DFT results

Calculations on a (10-10)-oriented slab of CaGa2 (about 8 Å thick, with indium in place of the outermost gallium) with PBEsol+D3(BJ) yield an E_vac − EF of 4.3 eV.
Calculations on an isolated sheet of titanium(III) oxychloride (space group Pmmn, No. 59) (2 monolayers) with r2SCAN+D3(BJ) (remark: doubtful) yield an E_vac − EF of 5.1 eV.
Calculations on the (100) facet of costibite cobalt antimony sulfide (space group Pmn21, No. 31) (7.2-Å-thick slab) with DFT-PBE yield an E_vac − EF of 4.7 eV.
Calculations on a (110) film of CoTi (about 8 Å thick) with PW91 yield an E_vac − EF of 3.7 eV.
Calculations on the (100) facet of Ru5Rh2 (space group C2/m, No. 12) (8.8-Å-thick slab) with r2SCAN+SOC yield an E_vac − EF of 4.8 eV.
Calculations on a (100)-oriented slab of MgSn (~11 Å thick, indexed on the ordered crystal's axes) with PBEsol+D3(BJ) yield an E_vac − EF of 3.8 eV.
With revPBE+D3(BJ), we obtain for the (0001) surface of hcp Au (space group P63/mmc) (21.9 Å film) an E_vac − EF of 5.0 eV. When Au (phase not stated) is measured, the work function is 5.1 eV (typical value, very clean surface).
Calculations on the (110) surface of SrAg2 (space group Imma) (6.0 Å film) with DFT-PBE yield an E_vac − EF of 2.7 eV.
Calculations on the (110) facet of SrCu2N2 (space group P2/m, No. 10) (7.5-Å-thick slab) with DFT-PBE yield an E_vac − EF of 3.5 eV.
Calculations on the (110) facet of RuCuAl2 (space group Cmme, No. 67) (8.6-Å-thick slab) with DFT-PBE yield an E_vac − EF of 4.6 eV.
Calculations on the (110) facet of MoSi2-type Au2Al (9.4-Å-thick slab) with DFT-PBE yield an E_vac − EF of 4.7 eV.
With DFT (LDA), we obtain for the (110) facet of aluminum antimonide (space group Cmcm, No. 63) (16.7-Å-thick slab) an E_vac − EF of 4.8 eV. When AlSb (F-43m) is measured, the work function is 4.86 eV (single crystal, (110) face, 300 K).
With DFT-PBEsol, we obtain for the (0001) facet of SnGe (space group R-3m, No. 166) (14.1 Å film with H-terminated surfaces) an E_vac − EF of 4.5 eV.
With DFT-PBEsol, we obtain for the (001) facet of ZrTi2N3 (space group Immm, No. 71) (9.3-Å-thick slab) an E_vac − EF of 3.4 eV.
Calculations on the (101) surface of CoNiSi4 (space group P4/mmm) (6.2 Å film) with DFT-PBE yield an E_vac − EF of 5.0 eV.
Calculations on the (100) surface of HfVB2 (space group Pmn21) (9.2 Å film) with r2SCAN+SOC yield an E_vac − EF of 3.8 eV.
With DFT-PBEsol, we obtain for the (010) facet of FeB-type titanium monosilicide (11.0-Å-thick slab) an E_vac − EF of 4.0 eV.
Calculations on a (001)-oriented slab of nickel monoaluminide (approximately 10 Å thick, indexed in the ordered unit cell, with Ge on the outermost Al sites) with DFT-r2SCAN yield an E_vac − EF of 4.7 eV.
Calculations on the (0001) facet of hcp lithium (space group P63/mmc, No. 194) (20.0-Å-thick slab) with DFT-PBEsol yield an E_vac − EF of 3.3 eV. When Li (phase not stated) is measured, the work function is 2.9 eV (polycrystal, not well substantiated, field emission).
With DFT-PBE, we obtain for the (010) surface of Fe2SbAsS2 (space group P-1) (10.8 Å film) (remark: doubtful) an E_vac − EF of 4.4 eV.
Calculations on a sheet of 2H-TaS2 (space group P63/mmc) (1 layer) with r2SCAN+D3(BJ)-ATM yield an E_vac − EF of 6.1 eV. When TaS2 (P63/mmc) is measured, the work function is 5.6 eV.
Calculations on the (100) facet of Pt2GeSi (space group Pmn21, No. 31) (5.5-Å-thick slab) with DFT-PBE yield an E_vac − EF of 4.7 eV.
Calculations on the (110) facet of TiMg (space group Pm-3m, No. 221) (9.4-Å-thick slab) with DFT-r2SCAN yield an E_vac − EF of 3.7 eV.
Calculations on the (110) facet of B2 TiRu (space group Pm-3m, No. 221) (8.6-Å-thick slab) with DFT-r2SCAN yield an E_vac − EF of 4.6 eV.